Computed values

| compound | space group | system | method | result | experiment |
|---|---|---|---|---|---|
| orthorhombic ScNaSnS4 | Imma | - | HISS | theoretical smallest direct gap 2.006 eV; harmonic mean of the directional hole effective masses 1.018 mₑ | - |
| Ga7AlSe5S3 | P3m1 | at 1 GPa | HSE06+D3 | theoretical smallest direct gap 2.238 eV | - |
| pyrite-type GeN2 | Pa-3 | +1% biaxial strain in the (001) plane | HSEsol | theoretical smallest direct gap 4.126 eV | - |
| triclinic BiSb3P4Te4 | P1 | - | HSE06+D3(BJ) | theoretical smallest direct gap 0.870 eV | - |
| rhombohedral BiN9 | R-3 | - | MVS | theoretical smallest direct gap 3.394 eV | - |
| chalcopyrite AgAlS2 | I-42d | +2% biaxial strain in the (100) plane | HSE | theoretical smallest direct gap 3.130 eV; strain energy Es 3.703 meV per atom; mean in-plane normal stress in the tension-positive convention 1.399 GPa | unstrained AgAlS2 (I-42d): band gap 3.13 eV (single crystal, room-temperature gap) |
| tetragonal Tl2NbO3F | I4mm | - | LAK | theoretical smallest direct gap 3.161 eV | - |
| 3R-tungsten disulfide | - | shear strain of +3% between the [1-100] and [11-20] directions | HSE06+D3 | theoretical smallest direct gap 2.420 eV; harmonic mean of the directional hole effective masses 0.651 mₑ; strain energy Es 4.990 meV per atom; shearing stress 3.100 GPa | WS2 (single layer, P63/mmc): hole mass 0.4 m_e (monolayer, film, 110 K, ARPES); unstrained WS2 (3R, R3m): smallest direct gap 2.06 eV (77 K, A exciton transition energy, exciton binding not added) |